{"formula": "rhombohedral GeSi2C2", "sg": "No. 160", "xc": "vdW-DF", "volume per atom [Å3/atom]": 15}
{"formula": "L10 AgAu", "sg": "P4/mmm", "xc": "PET-OMat-S (machine-learned potential)", "volume per atom [Å3/atom]": 18}
{"formula": "Ti2MnCo", "sg": "P4/mmm", "xc": "GGA-PBEsol", "volume per atom [Å3/atom]": 13}
{"formula": "cubic cesium hexabromoselenate (Cs2SeBr6)", "sg": "No. 225", "xc": "GGA-PBEsol", "volume per atom [Å3/atom]": 34}
{"formula": "SnSi7C8", "sg": "P3m1", "case": "+1.5% uniaxial strain along [11-20]", "xc": "GGA-PBE", "volume per atom [Å3/atom]": 11}
{"formula": "ZrTaC2", "sg": "P-3m1", "xc": "GGA-PBE", "volume per atom [Å3/atom]": 12}
{"formula": "trigonal Sn3S5Se", "sg": "No. 156", "case": "(0001)-plane biaxial strain: -1.5%", "xc": "PET-OMAD-S+D3(BJ) (machine-learned potential)", "volume per atom [Å3/atom]": 21}
{"formula": "cubic lead titanate", "sg": "No. 221", "xc": "GGA-PBEsol", "volume per atom [Å3/atom]": 12, "lab value": "PbTiO3 (P4mm): volume = 12.67 Å³/atom (158 K, diffraction)"}